fluorite-type cobalt disilicide (Fm-3m, no. 225), -2% biaxial strain in the (001) plane
functional: PBEsol
mean atomic volume: 12.3 Å^3/atom
experiment: unstrained CoSi2 (Fm-3m): volume = 12.87 Å³/atom (diffraction)

Ta2AsP (Imm2), +3% uniaxial strain along [010]
functional: MACE-MPA-0 (machine-learned potential)
remark: without LO-TO splitting
highest phonon wavenumber at q = 0 (without LO–TO splitting): 337 1/cm

NbOBrI, atomically thin sheet, -1.5% biaxial strain in its plane
functional: rVV10
remark: doubtful
elastic strain energy: 5.923 meV/atom
average in-plane stress σ_2D (+ tensile, − compressive): -1.991 N/m

Na2SnBr3I3 (Fmm2, no. 42)
functional: PBE
computed min. direct gap: 0.586 eV

TiNbN2 (P4/mmm)
functional: r2SCAN
mean atomic volume: 10.2 Å^3/atom

HgZn4S5 (R3m, no. 160)
functional: PBEsol
computed min. direct gap: 0.857 eV

HfSeTe (P3m1, no. 156)
functional: r2SCAN
DOS within ~0.4 eV of E_F: 0.152 states/eV per atom

AlTaO4 (C2/m), -2.25% uniaxial strain along [010], other dimensions held
functional: PBEsol
computed VBM–CBM gap: 4.14 eV

Pd3Ni5Ge2Si2 (P3m1, no. 156)
functional: PET-OMat-S (machine-learned potential)
formation energy from the elements: -0.38 eV atom⁻¹

TaVO5 (Pm, no. 6), at 4.5 GPa
functional: r2SCAN
lattice parameter a: 3.731 Å
cell parameter along the b axis: 3.586 Å
lattice constant c: 6.270 Å
crystal density: 6.265 g/cm³
average nearest-neighbor distance ⟨d_NN⟩: 1.807 Å
dilatation ΔV/V: -4.598 %

MgCdZn2O4 (P3m1, no. 156)
functional: LDA
m_h* (harmonic average over directions): 0.377 m0

Cd3HgZnTe5 (Cm, no. 8)
functional: PBEsol
lattice parameter a: 23.54 Å
cell parameter along the b axis: 4.526 Å
lattice constant c: 6.413 Å
crystal density: 6.270 g/cm³
average nearest-neighbor distance ⟨d_NN⟩: 2.738 Å
lattice angle β of the conventional cell: 105.8 degrees

NbSiC2 (Pm, no. 6)
functional: r2SCAN
minimum first-shell coordination distance d_min of Nb: 2.023 Å
longest Nb–neighbour distance in the first coordination sphere: 2.428 Å

InPbSi (P6_3/mmc, no. 194)
functional: LAK
DOS within ~0.2 eV of E_F: 0.492 states/eV per atom

As4SSe3I4 (Pm)
functional: PBE+D3(BJ)
mean first-shell distance at the As site: 2.691 Å

FeCoPd (P3m1, no. 156), -2% uniaxial strain along [0001]
functional: PBEsol
DOS within ~0.2 eV of E_F: 1.156 states/eV per atom
mean magnitude of the group velocity on the Fermi surface: 2.485 10⁵ m/s
spin polarization ratio near the Fermi energy: -70.97 %
maximum spin magnetic moment on a single atom: 2.717 μ_B
elastic strain energy: 3.253 meV/atom
σ (uniaxial, tension positive): -4.175 GPa

IrO2 (P42/mnm), -2.4% uniaxial strain along [100]
functional: LAK
DOS within ~0.2 eV of E_F: 0.506 states/eV per atom

SnSi3O8 (Fmm2, no. 42)
functional: PBE
longest O–neighbour distance in the first coordination sphere: 1.642 Å

GeSiO4 (Cmmm, no. 65), -1% uniaxial strain along [100]
functional: LDA
mean atomic volume: 8.3 Å^3/atom

NbWMo3 (Fmm2, no. 42)
functional: MACE-MPA-0 (machine-learned potential)
isotropic shear modulus μ (Hill approximation): 107.3 GPa
VRH Young's modulus: 287.9 GPa
polycrystalline Poisson's ratio ν (Hill average): 0.341
isotropic aggregate V_P: 6.204 km s⁻¹
isotropic aggregate V_S: 3.045 km s⁻¹
Debye temperature derived from elastic moduli: 402.4 K

ZrGe2N4 (R3m, no. 160)
functional: PBE
remark: doubtful
m_h* (harmonic average over directions): 0.996 m0

SnCdO2 (P2_1/m, no. 11)
functional: SevenNet-l3i5+D3(BJ) (machine-learned potential)
formation energy from the elements: -1.14 eV atom⁻¹

La3Al3N2O6 (Cm, no. 8), -2.4% uniaxial strain along [001]
functional: PBEsol
longest Al–neighbour distance in the first coordination sphere: 1.911 Å
avg. transverse strain ε_T: 0.741 %

BaMnGe3O9 (P-6c2)
functional: PBE+U
maximum spin magnetic moment on a single atom: 3.060 μ_B